Simulation summary

| compound | symmetry | system | functional | remark | result | experiment |
|---|---|---|---|---|---|---|
| V5MnFe4 | P4/mmm, no. 123 | - | rVV10 | - | elastic stiffness constant C13 172.3 GPa; elastic stiffness constant C33 294.7 GPa; elastic stiffness constant C44 81.89 GPa; highest spin moment of any atom 1.083 μ_B; magnetocrystalline anisotropy energy E_MCA (positive favors an easy axis) 0.001 meV per atom; K_MCA (> 0 for an easy axis) 0.015 MJ/m³ | - |
| Lu2Cu2S5 | P42/m | - | HSEsol | - | volume 19.0 Å^3/atom | - |
| LuZrInAl | P4mm, no. 99 | keeping the HfZrInAl lattice | MVS | - | electronic density of states near the Fermi level (within about 0.2 eV) 0.800 states/eV per atom; avg. Fermi velocity vF 3.265 10⁵ m/s | - |
| Ca4SnTe5 | I4/mmm, no. 139 | - | r²SCAN | - | volume 32.7 Å^3/atom | - |
| MgHf3N4 | Pm-3m, no. 221 | - | rSCAN | - | volume 11.1 Å^3/atom | - |
| WO3 | Pbcn | at 8 GPa | r²SCAN | doubtful: the result may have an error that comes from the set-up or the analysis | hole effective mass (harmonic mean over directions) 2.092 m₀ | - |
| CeWO4 | C2/c | - | r²SCAN | - | electronic density of states near the Fermi level (within about 0.4 eV) 0.448 states/eV per atom; spin polarization P close to the Fermi level -19.96 %; highest spin moment of any atom 0.769 μ_B | - |
| Ba2MnS4 | Fmmm, no. 69 | - | PBEsol | not the ground state | formation enthalpy -1.45 eV atom⁻¹ | - |
| YCr2AlO6 | R3, no. 146 | - | PBEsol | - | CBM effective mass 2.25 m₀ | - |
| HfCr4In3 | P4/mmm, no. 123 | - | HSE06 | doubtful: it relaxed to a cell whose proportions differ from the given one's by over 8% | lowest optical phonon frequency at Γ (imaginary shown as negative) 60.50 cm⁻¹ | - |
| GdAsSO2 | Cm, no. 8 | - | HSE06 | - | magnetic moment per atom 1.40 μB per atom | - |
| La2PdAs2 | P63/mmc, no. 194 | - | PET-OMAD-S (machine-learned potential) | - | Voigt–Reuss–Hill shear modulus 29.63 GPa; polycrystalline Young's modulus (Hill) 79.02 GPa; elastic stiffness constant C11 127.4 GPa; elastic stiffness constant C12 78.60 GPa; elastic stiffness constant C13 59.85 GPa; elastic stiffness constant C33 85.65 GPa | - |
| zinc blende GaN | - | - | PBEsol | - | volume 11.4 Å^3/atom | GaN (P63mc): volume 11.52 Å³/atom (diffraction) |
| Hg2Cd2S3Te | P4mm, no. 99 | - | LDA | - | electronic density of states near the Fermi level (within about 0.2 eV) 0.174 states/eV per atom | - |
| CsAgS3 | C2/c, no. 15 | +2% biaxial strain parallel to (001) | r²SCAN | - | E_strained − E_unstrained 1.353 meV per atom; mean in-plane stress σ∥ (positive = tensile) 0.420 GPa | - |
| Mg4RhAu | Cmmm, no. 65 | - | vdW-DF3-opt2 | - | electronic density of states near the Fermi level (within about 0.2 eV) 0.404 states/eV per atom | - |
| Ca2MgMoO6 | C2/m, no. 12 | - | PET-OMat-S (machine-learned potential) | - | lowest optical phonon frequency at Γ (imaginary shown as negative) 87.83 cm⁻¹ | - |
| Ba3MoO6 | C2/m | - | SCAN+rVV10 | - | CBM effective mass 0.84 m₀ | - |
| ZnTiF6 | Fm-3m, no. 225 | - | AM05 | - | Voigt–Reuss–Hill shear modulus 35.80 GPa; polycrystalline Young's modulus (Hill) 94.98 GPa; elastic stiffness constant C11 184.3 GPa; elastic stiffness constant C12 44.63 GPa; elastic stiffness constant C44 22.09 GPa | - |
| HfCo4Ge3 | I4/mmm, no. 139 | - | HSE06 | doubtful: it relaxed to a cell whose proportions differ from the given one's by over 8% | formation enthalpy -0.20 eV atom⁻¹ | - |
| CaMn2P2 | I4/mmm, no. 139 | collinear AFM, moments changing sign from one (001) plane to the next | SOGGA11 | doubtful: it includes the strain energy of another functional's geometry | energy difference ΔE with respect to the ferromagnetically initialised state 4.41 meV per Mn atom | - |
| CrCo2 | Cmcm, no. 63 | - | r²SCAN | - | electronic density of states near the Fermi level (within about 0.2 eV) 1.065 states/eV per atom | - |
| CsCl-type RhIn | - | +1% biaxial strain parallel to (110) | r2SCAN+rVV10 | - | volume 16.5 Å^3/atom | unstrained RhIn (Pm-3m): volume 16.32 Å³/atom (diffraction) |
| YbScRh2Te2 | P-4m2, no. 115 | -0.5% biaxial strain parallel to (001) | r2SCAN-L | - | electronic density of states near the Fermi level (within about 0.2 eV) 0.565 states/eV per atom; E_strained − E_unstrained 0.664 meV per atom; mean in-plane stress σ∥ (positive = tensile) -0.844 GPa | - |